Simulation summary

With evGW0, we obtain for Sr₂Mg(BO₃)₂ (C2/m, monoclinic) a calculated band gap Eg of 8.30 eV. Measurements on it find an optical gap of 7.21 eV (single crystal, UV cut-off edge in transmission). Calculations on Si₂TeS₂ (Cc, monoclinic) with r2SCAN+rVV10 yield a calculated band gap Eg of 1.76 eV. Calculations on MgMo₂O₄ (Fd3̄m, cubic) with r2SCAN+U yield a calculated band gap Eg of 3.20 eV. Calculations on La3BiS6 (R-3) with HSE06 yield a calculated band gap Eg of 3.09 eV. With r2SCAN, we obtain for NaBiTe2 (R-3m) a calculated band gap Eg of 1.40 eV. Calculations on CaGeF₆ (R3̄, rhombohedral) with HSE06 yield a calculated band gap Eg of 8.95 eV. With r2SCAN, we obtain for La(CN₂)F (Cmcm, orthorhombic) a calculated band gap Eg of 3.12 eV. Calculations on Ga₂SiS (I4̄2d, tetragonal) with an optimally tuned hybrid with spin-orbit coupling yield a calculated band gap Eg of 2.13 eV. Calculations on Ba₃CaO₄ (R3̄c, rhombohedral) with r2SCAN yield a calculated band gap Eg of 1.99 eV. Calculations on Te₂Se (P6₃mc, hexagonal) with r2SCAN+rVV10 yield a calculated band gap Eg of 0.61 eV. With r2SCAN+rVV10, we obtain for Bi8Se9 (R-3m) a calculated band gap Eg of 0.00 eV. Calculations on Ge₃Te₄ (R3̄m, rhombohedral) with HSE06+D3 yield a calculated band gap Eg of 0.00 eV. With r2SCANh, we obtain for CaW₂O₆ (Pnma, orthorhombic) (spin-restricted) a calculated band gap Eg of 0.00 eV. Calculations on YAlSe₃ (Pm, monoclinic) with r2SCAN+rVV10 yield a calculated band gap Eg of 2.01 eV. Calculations on wurtzite BP (P63mc) with HSE06 yield a calculated band gap Eg of 1.68 eV. In the lab, BP (F-43m) shows a band gap of 2.1 eV. Calculations on MgAg₆In₂ (P4₂/mnm, tetragonal) with r2SCAN yield a calculated band gap Eg of 0.00 eV.